First-principles data

Q: What does r2SCAN meta-GGA give for Sc2TiPt3 (P4/mmm)?
A: The mass density is 11.66 g cm⁻³, the signed distance to the hull of all other phases (positive above) is 77 meV atom⁻¹, the E_coh per atom is 6.11 eV/atom and the DOS(EF) is 0.73 per eV per atom.

Task: estimate the r²SCAN+rVV10 result for tetragonal La2MoO6 (I-42m).
Answer: computed energy gap 3.94 eV
In experiments on La2MoO6 (I-42m), the band gap is 3.65 eV (powder, absorption edge from reflection spectrum).

Task: estimate the r²SCAN+rVV10 result for orthorhombic RhBi3 (Pnma).
Answer: mass density 11.24 g cm⁻³, signed distance to the hull of all other phases (positive above) 41 meV atom⁻¹, E_coh per atom 3.50 eV/atom and DOS(EF) 0.52 per eV per atom
In experiments on RhBi3 (Pnma), the density is 11.34 g/cm³ (powder, 293 K, annealed at 250 C, immersion in CCl4).

Task: estimate the r²SCAN+rVV10 result for Mg2CdSeS2 (Cmc21).
Answer: net magnetization 0.00 μB per atom

Q: What does r²SCAN+rVV10 give for the (1 0 1) face of tetragonal CaSnSe2 (I4_1/amd)?
A: The surface formation energy is 0.51 J/m².

Task: estimate the the study of a defect (r²SCAN+rVV10, against HSE06's band edges) result for interstitial Be in Bi4As2S3 (P-3m1).
Answer: energy of formation of the defect with the Fermi energy at the gap centre, in the growth limit that favours it 0.01 eV and interstitial formation energy at mid-gap (elemental reference) -1.71 eV

Q: What does r²SCANh give for Zr4Mo7SeO32 (P1)?
A: The volume per atom is 12.9 A^3/atom.

Task: estimate the r2SCAN meta-GGA result for tetragonal YScSb (P4/nmm).
Answer: compression modulus 73 GPa

Q: What does RPBE give for orthorhombic BaAg (Pnma) (remark: relaxed again to a volume 9% larger than its try's)?
A: The CO adsorption energy (RPBE) is -0.71 eV.

Q: What does r2SCAN meta-GGA give for triclinic Cu2InAlSe2S2 (P1)?
A: The enthalpy of formation is -0.72 eV/atom.

Task: estimate the r2SCAN meta-GGA result for the (100) surface of Ca2Nb3O8 (C2/m).
Answer: surface formation energy 0.95 J/m²

Task: estimate the r2SCAN meta-GGA result for rhombohedral Al6Ge5 (R-3c).
Answer: rigidity modulus 50 GPa and Young's modulus of elasticity 123 GPa

Task: estimate the r²SCAN+U+rVV10 result for rhombohedral CuMnCl3 (R-3).
Answer: enthalpy of formation -1.20 eV/atom

Q: What does r2SCAN meta-GGA give for triclinic Sc24CrSe24S23 (P1)?
A: The enthalpy of formation is -1.66 eV/atom.

Q: What does the study of a defect in HSE06 (with r²SCAN's lattice and size correction) give for In on Bi's site in Bi2MgO4 (C2/m)?
A: The donor level below the CBM (HSE06) is 2.78 eV, the acceptor transition level of the defect above the valence band maximum (HSE06) is 2.94 eV and the HSE06-calculated depth ΔE of the deepest defect level from the closer of Ec and Ev is 0.53 eV.

Task: estimate the r²SCAN+rVV10 result for orthorhombic Hg(OH)F (P2_12_12_1).
Answer: volume per atom 12.4 A^3/atom
In experiments on Hg(OH)F (P212121), the volume is 12.59 Å³/atom (diffraction).